Fe2CoCu (Pmmm)
functional: DFT-r2SCAN
net magnetic moment: 1.8 μB/atom

VSSe, 2D form, biaxial in-plane strain ε = +1%
functional: DFT-HSE06
remark: doubtful
electron affinity: 5.9 eV

Li6S2HI (C2), -3% isotropic strain within the (001) plane
functional: DFT-PBEsol
lattice constant a: 6.464 Å
lattice constant b: 5.853 Å
lattice constant c: 9.329 Å
density: 2.210 g/cm³
mean distance to the nearest neighbour: 2.178 Å
shortest distance from H to its first shell of neighbours: 1.821 Å

PtCo2As2 (Ibam)
functional: DFT-PBE
volume: 15 Å³/atom

B2AlP2As (P3m1)
functional: PET-MAD-S 1.6 (machine-learned potential)
remark: without LO-TO splitting
highest zone-center phonon frequency: 748 cm-1

MgSnO2 (Imma), +1.5% uniaxial strain along [010], other dimensions held
functional: HSE06@PBE
computed band gap: 2.4 eV

3R-molybdenum disulphide (R3m)
functional: GFN1-xTB (tight binding)
remark: doubtful: it relaxed to a cell whose proportions differ from the given one's by over 8%
hole mass (harmonic mean over directions): 0.991 m_e
expt.: MoS2 (2H, P63/mmc): hole mass 0.8 m_e (in the basal plane, 20 K, ARPES)

Mg3SSe2 (P3m1), [11-20] axis strained uniaxially by -1.5%
functional: GW (G0W0@PBE)
computed smallest direct gap: 3.832 eV

LiMgH2 (P4/mmm), at 10 GPa
functional: DFT (LDA)
computed band gap: 0.0 eV

CdIn2HfO6 (P-6m2), lattice parameters set to MgIn2HfO6 values
functional: DFT-PBE
mean distance to the nearest neighbour: 2.058 Å
mean distance from the Cd site to its 5 nearest neighbours: 2.136 Å

B2 CoTi (Pm-3m)
functional: DFT-PBE
formation energy: -0.4 eV/atom
expt.: formation enthalpy -82.6 kJ/mol (298 K, direct synthesis calorimetry)

beta-germanium(IV) nitride
functional: DFT-r2SCAN
volume: 12 Å³/atom

TaGeSi (Fdd2), [100] axis strained uniaxially by +1.5%
functional: AM05
density of states within about 0.2 eV of the Fermi level: 0.303 states/eV per atom

RuIrGeSi (P4mm), +0.5% isotropic strain within the (001) plane
functional: SevenNet-l3i5 (machine-learned potential)
remark: without LO-TO splitting
highest zone-center phonon frequency: 330 cm-1

ordered W0.5Mo0.5OS (P-6m2), at 2 GPa
functional: DFT (LDA)
volume: 14 Å³/atom

CuIn2 (Fm-3m)
functional: LAK
density of states within about 0.2 eV of the Fermi level: 0.345 states/eV per atom
mean Fermi velocity: 12.74 10⁵ m/s

rock-salt cesium iodide, +3% isotropic strain within the (001) plane
functional: MACE-MPA-0 (machine-learned potential)
remark: without LO-TO splitting
highest zone-center phonon frequency: 73 cm-1
expt.: unstrained CsI (Pm-3m): highest zone-centre phonon 63.71 cm⁻¹ (measured phonon dispersion)

VHf2NbO8 (I-4)
functional: PET-OMat-S (machine-learned potential)
lowest optical phonon at the zone centre (negative if imaginary): -69.27 cm⁻¹

Tl2Ge2Cl3Br3 (P-4m2)
functional: DFT (LDA)
remark: doubtful: the gap is so narrow that the bands may be crossed or inverted
computed band gap: 0.0 eV

rock-salt zirconium mononitride, +1.5% isotropic strain within the (001) plane
functional: vdW-DF2
volume: 13 Å³/atom
expt.: unstrained ZrN (Fm-3m): volume 11.99 Å³/atom (diffraction)

NbW3S8 (Cm), [010] axis strained uniaxially by -2%
functional: LAK
density of states within about 0.4 eV of the Fermi level: 0.282 states/eV per atom

K6Cl5Br (Cmmm)
functional: PET-OMAD-S (machine-learned potential)
remark: without LO-TO splitting
highest zone-center phonon frequency: 182 cm-1

TiCrC2 (R-3m), -1.6% isotropic strain within the (11-20) plane
functional: DFT-r2SCAN
density of states within about 0.2 eV of the Fermi level: 0.450 states/eV per atom
mean Fermi velocity: 3.135 10⁵ m/s

ZrZn3 (Pm-3m)
functional: AM05
lowest optical phonon at the zone centre (negative if imaginary): 77.27 cm⁻¹

Mn3InSn (Pnma)
functional: DFT-PBE
net magnetic moment: 0.5 μB/atom

ordered In0.5Ga0.5N (P-4m2)
functional: RPBE
computed smallest direct gap: 0.495 eV
expt.: In0.5Ga0.5N (alloy, wurtzite, P63mc): band gap 1.75 eV (film, 295 K, optical absorption)

Cs2CuInCl6 (P-3m1)
functional: DFT (LDA)
remark: doubtful
hole mass (harmonic mean over directions): 5.896 m_e

gallium(III) arsenide (P63/mmc), lattice parameters set to AlAs values
functional: PET-OMat-S (machine-learned potential)
lowest optical phonon at the zone centre (negative if imaginary): 96.92 cm⁻¹

TiVSi4 (F222)
functional: revPBE
density of states within about 0.2 eV of the Fermi level: 0.337 states/eV per atom

VSiC2 (P3m1)
functional: DFT-PBE
elastic constant C44: 77.60 GPa
Poisson's ratio (Hill average): 0.286
longitudinal speed of sound in a polycrystal: 9.381 km/s
transverse speed of sound in a polycrystal: 5.137 km/s
elastic Debye temperature: 766.8 K

Re2O4Cl5 (P1), +1.5% biaxial strain in the (001) plane, other dimensions held
functional: r2SCAN+rVV10
largest spin moment on one atom: 0.783 μB
energy relative to the unstrained cell: 0.263 meV/atom
mean in-plane stress, positive in tension: 0.364 GPa

Ba2CaSn3O9 (Amm2)
functional: DFT-PBE
mean electron effective mass: 0.17 m_e